| crystal | symmetry | case | measured | theory | remark | result |
|---|---|---|---|---|---|---|
| CaLa₂Zn | No. 99 | (110) surface plane, 12.9 Å film | - | r2SCAN+SOC | - | electronic density of states near the Fermi level (within about 0.2 eV) 1.114 states/eV per atom |
| La₈Ag₂Al | No. 12 | (110) surface plane, 9.8 Å film | - | optB86b-vdW | doubtful: it includes the strain energy of another functional's geometry | surface energy 1.03 J/m^2 |
| molybdenum digermanide | No. 180 | - | MoGe2 (Pnma): volume = 15.65 Å³/atom (diffraction) | DFT (r2SCAN) | - | mean atomic volume 15.0 A^3/atom |
| K₂NaSbO₄ | No. 82 | - | - | DFT (PBEsol) | - | Voigt–Reuss–Hill shear modulus 7.66 GPa; E_VRH 21.03 GPa; single-crystal elastic constant C11 73.19 GPa; single-crystal elastic constant C12 17.16 GPa; single-crystal elastic constant C13 30.08 GPa |
| ordered Ru₂Si₂.₂₅Ge₀.₇₅ | No. 5 | - | - | TPSSh | doubtful: the cells may differ in a second way, such as a distortion that only some of them made, so their differences needn't come from the stated change | theoretical band gap 0.89 eV |
| La₆NbO₁₂ | No. 148 | (101̄1) surface plane, 13.2 Å film | - | DFT (r2SCAN) | - | mean nearest-neighbor separation 2.182 Å; z_max − z_min of the slab's atomic positions 12.42 Å; smallest interatomic separation 1.968 Å |
| Ba2ZnAsSb | Cmc21 | - | - | hybrid DFT (HSE06) | - | 50th-percentile optical transition energy 3.213 eV |
| MoAlSb | No. 107 | (100) surface plane, 3.4 Å film | - | DFT (PBEsol) | - | electronic density of states near the Fermi level (within about 0.2 eV) 0.774 states/eV per atom |
| Zr₄AlGe₇ | No. 5 | neutral germanium-site vacancy (VGe) (site 1 of 5), 48-atom cell | - | DFT (r2SCAN) | - | electronic density of states near the Fermi level (within about 0.4 eV) 0.281 states/eV per atom |
| SrMgCu2Si2 | P-3m1 | neutral Cu-on-Mg antisite, 24-atom cell | - | DFT (r2SCAN) | - | electronic density of states near the Fermi level (within about 0.4 eV) 0.392 states/eV per atom |
| YAu | Cmcm | (100) surface, 5.5 Å film | - | TM | - | electronic density of states near the Fermi level (within about 0.2 eV) 0.683 states/eV per atom |
| Ba₂EuReO₆ | No. 225 | - | - | DFT (PBEsol) | not the ground state | mean atomic volume 14.9 A^3/atom |
| Ba₂Ag₄InSn₃ | No. 115 | neutral tin-site vacancy (VSn) (5-fold site), 30-atom cell | - | HSEsol | - | electronic density of states near the Fermi level (within about 0.4 eV) 0.440 states/eV per atom |
| CaCu₂Sb₂O₄Se₂ | No. 2 | phosphorus substituting for selenium (PSe), 1 in 8 | - | rVV10 | - | electronic density of states near the Fermi level (within about 0.4 eV) 0.417 states/eV per atom |
| Ag₉Ga₂Sn | No. 123 | neutral silver-site vacancy (VAg) (site 2 of 4), 24-atom cell | - | OFR2 | doubtful | electronic density of states near the Fermi level (within about 0.4 eV) 0.356 states/eV per atom |
| LaHI₂ | - | neutral hydrogen-site vacancy (VH) in a sheet, 64-atom cell | - | r2SCAN+D3(BJ)-ATM | - | net spin magnetisation per cell 1 μ_B; maximum site-projected spin moment 0.075 μ_B |
| TaW7 | P-4m2 | - | - | DFT (r2SCAN) | - | mass density 18.55 g cm⁻³; mean nearest-neighbor separation 2.613 Å; cell length a 5.084 Å; cell parameter along the c axis 5.083 Å; Ta–neighbour distance averaged over the 12 closest atoms 2.928 Å; W–neighbour distance averaged over the 12 closest atoms 2.900 Å |
| Y₆Te₃Se₂ | No. 12 | sulfur substituting for selenium (SSe), 1 in 6 | - | DFT (PBEsol) | - | electronic density of states near the Fermi level (within about 0.4 eV) 0.612 states/eV per atom |
| zirconium germanate | No. 14 | (010) surface plane, 4.7 Å film | - | hybrid DFT (HSE06) | - | theoretical band gap 4.58 eV |
| In₂GaAs₃ | No. 146 | iron substituting for gallium (FeGa) (site 1 of 2), 1 in 4 | - | DFT (PBEsol) | - | substitutional energy 1.85 eV |
| NbPd₄ | No. 87 | (100) surface plane, 15.6 Å film | - | DFT (r2SCAN) | - | surface energy 2.10 J/m^2 |
| Al₅NP₄ | No. 82 | neutral antisite phosphorus on the aluminum sublattice (PAl) (next to 4 P), 30-atom cell | - | DFT (r2SCAN) | doubtful | net spin magnetisation per cell 0.104 μ_B; maximum site-projected spin moment 0.011 μ_B |
| Heusler ThAu₂In | - | (110) surface plane, 12.5 Å film | - | WC | doubtful: it includes the strain energy of another functional's geometry | surface energy 1.15 J/m^2 |
| Ta₇Ru₆B₈ | No. 175 | - | - | HISS | - | electronic density of states near the Fermi level (within about 0.4 eV) 0.260 states/eV per atom |